First-principles data

When stannic sulfide [No. 166] is calculated with rev-vdW-DF2, the V/N is 23.0 Å³/atom.
We ran HSE06 on magnesium metasilicate post-perovskite (under biaxial strain of -3% in the (001) plane) and found that its V/N is 7.7 Å³/atom. Experiment gives unstrained MgSiO3 (Pbca) a volume of 10.42 Å³/atom (diffraction).
When CaLaCd [No. 107] is calculated with HSE06, the mean density of states in a window of roughly ±0.2 eV centred on EF is 0.734 states/eV per atom and the average vF is 4.054 10⁵ m/s.
We ran r²SCAN on GeSi5 [No. 13] (+3% (001) biaxial strain, out-of-plane dimension fixed) and found that its electron band mass is 0.29 m₀.
We ran PBE+U on Fe2GaAsO6 [R3] and found that its cell length a is 5.164 Å and its cell length c is 14.27 Å.
When La2PdNiPb2 [P-6m2] is calculated with PBEsol, the calculated E_gap is 0.00 eV.
When BeCdSe2 [No. 122] is calculated with r²SCAN, the direction-averaged hole mass mh (harmonic mean) is 0.414 m₀, the GH is 29.63 GPa, the Young's modulus (Voigt–Reuss–Hill average) is 77.08 GPa, the elastic tensor component C11 is 97.15 GPa and the elastic tensor component C12 is 52.47 GPa.
When CsMnOsO6 [No. 162] is calculated with WC, the calculated E_gap is 0.00 eV.
When Ba5SnS6 [No. 12] (under biaxial strain of +1.5% in the (100) plane) is calculated with PET-OMat-S (machine-learned potential), the strain energy is 2.962 meV per atom and the average in-plane stress (σxx + σyy)/2 (tensile > 0) is 0.973 GPa.
We ran PBEsol on AgPbSeF [P4/nmm] (-2% biaxial strain in the (001) plane) and found that its direction-averaged hole mass mh (harmonic mean) is 0.725 m₀, its strain energy is 4.425 meV per atom and its average in-plane stress (σxx + σyy)/2 (tensile > 0) is -1.836 GPa.
We ran HSE06 on Li7Ga [No. 2] and found that its calculated E_gap is 0.00 eV.
We ran r²SCAN on Sc2SiSe [No. 166] and found that its E_form is -1.34 eV/atom.